Ti-Ta-Al compound TiTaAl₄ [Amm2]
functional: optB88-vdW
average DOS within approximately ±0.2 eV of the Fermi level: 0.419 states/eV per atom

CdSiS3 [P3m1], sheet, 1 layer
functional: PBE+D3(BJ)
energy of cleavage: 0.41 J/m²

In₃P₂As [Imm2], P(In) (q = 0) (next to 1 As and 3 P), 30-atom cell, from the pure elements
functional: SevenNet-0 (machine-learned potential)
ΔEf: 1.11 eV

Pb₂SnSe₂Te [I4/mmm], (110) surface plane, 9.2 Å film
functional: DFT (r2SCAN)
E_vac − E_VBM: 3.99 eV

Fe-Co compound FeCo₅ [P-6m2]
functional: r2SCAN+rVV10
average DOS within approximately ±0.4 eV of the Fermi level: 0.832 states/eV per atom
spin polarization ratio near the Fermi energy: -69.94 %
maximum atom-resolved spin moment: 2.757 Bohr magnetons

MgS₂ (magnesium sulfide) [R-3m], (11-20) surface plane, 4.0 Å film
functional: r2SCAN+D4
EA: 3.82 eV

Ga₂NP [R3m], (11-20) surface plane, 3.6 Å film
functional: PET-OMat-S (machine-learned potential)
γ_surf: 0.36 J/m²

B20 RuGe, Sb(Ge), 1 in 16
functional: DFT (PBE)
computed gap between the highest occupied and lowest unoccupied levels: 0.000 eV

TiSi (titanium silicide) [Cmmm]
functional: TPSS
average DOS within approximately ±0.4 eV of the Fermi level: 0.596 states/eV per atom

baddeleyite-type TaNO
functional: SevenNet-0 (machine-learned potential)
volume per atom: 10.9 Å³/atom
expt.: volume 10.66 Å³/atom (diffraction)

Mo2STe3 [P3m1]
functional: rVV10
unit-cell parameter a: 3.498 Å
c-axis lattice parameter: 13.76 Å

3C-SiC
functional: PET-OMat-S (machine-learned potential)
volume per atom: 10.5 Å³/atom
expt.: volume 10.35 Å³/atom (diffraction)

Si5GeN8 [Pm], neutral N vacancy (site 7 of 8), 42-atom cell, from the pure elements
functional: DFT (PBEsol)
remark: doubtful: it includes the strain energy of another functional's geometry
ΔEf: 5.75 eV

SrCaTiSnO₆ [Pmmm]
functional: rSCAN
remark: doubtful: it includes the strain energy of another functional's geometry
E_f: -2.90 eV/atom

PtPdSi₂ (platinum palladium silicide) [Pmc2₁], (010) surface plane, 6.1 Å film
functional: DFT (PBE)
WF: 4.90 eV

S [P3₁21], Bi(S), 1 in 27
functional: DFT (PBE)
net spin magnetisation per cell: 1 Bohr magnetons
maximum atom-resolved spin moment: 0.270 Bohr magnetons

ZrSSe [P3m1], 2D sheet, 2 layers
functional: DFT (LDA)
remark: doubtful
EA: 5.57 eV

Cd₂SSe [P3m1], (11-20) surface plane, 4.3 Å film
functional: HSE06@PBE
EA: 3.58 eV

γ-InSe [R3m], Ge substituting for In (site 1 of 2), 1 in 14
functional: hybrid DFT (HSE06)
computed max. energy gap near EF: 0.251 eV
computed gap between the highest occupied and lowest unoccupied levels: 0.000 eV
net spin magnetisation per cell: 1 Bohr magnetons
maximum atom-resolved spin moment: 0.128 Bohr magnetons
expt.: undoped InSe (rhombohedral, R3m): band gap 1.32 eV (indirect)

Mg-Cd compound MgCd [Amm2]
functional: PW91
remark: doubtful: it includes the strain energy of another functional's geometry
ΔH_mix from the P63/mmc end members Cd and Mg: -93.18 meV per atom

Sb4Se3Te3 [C2/m], sheet, 1 layer
functional: PBE+D3(BJ)
computed minimum vertical band gap: 0.920 eV

InAlSb₂ (indium aluminum antimonide) [R3m]
functional: HSE06@PBE
computed max. energy gap near EF: 0.892 eV
computed gap between the highest occupied and lowest unoccupied levels: 0.892 eV

SnGeO₂ [P4/nmm], under -0.75% of biaxial strain in the (001) plane
functional: rev-vdW-DF2
unit-cell parameter a: 3.701 Å
c-axis lattice parameter: 9.265 Å

diamond cubic Si [Fd-3m], Sb substituting for Si, 1 in 54
functional: GFN1-xTB (tight binding)
computed max. energy gap near EF: 0.401 eV
computed gap between the highest occupied and lowest unoccupied levels: 0.000 eV
expt.: undoped Si (cubic, Fd-3m): band gap 1.11 eV

ω-Ti, (0001) surface plane, 4.7 Å film
functional: DFT (PBEsol)
remark: doubtful: it includes the strain energy of another functional's geometry
γ_surf: 2.68 J/m²
expt.: Ti (P63/mmc): mean surface energy 1.7 J/m²

Mg₄SnSi₃N₈ [P3m1]
functional: DFT (PBEsol)
volume per atom: 11.6 Å³/atom

CdZnCl₄ (cadmium zinc chloride) [C2/m], 2D sheet, 1 layer
functional: RPBE+D3
EA: 3.49 eV

Zn₄S₃Se [P3m1], V(S) (q = 0) (site 2 of 3), 32-atom cell
functional: PBE0
computed max. energy gap near EF: 2.667 eV
computed gap between the highest occupied and lowest unoccupied levels: 2.667 eV

In₂SeS [P6₃mc], 2D sheet, 1 layer
functional: PBE+D3(BJ)
computed E_gap: 1.72 eV

Sn-Al compound SnAl₂ [P6₂22]
functional: PET-OMAD-S (machine-learned potential)
E_f: 0.15 eV/atom

KBBF (KBe₂BO₃F₂), Si(B), 1 in 4
functional: mBJ
net spin magnetisation per cell: 1 Bohr magnetons
maximum atom-resolved spin moment: 0.315 Bohr magnetons

La2YLuO6 [Cm]
functional: MACE-MPA-0 (machine-learned potential)
E_f: -3.61 eV/atom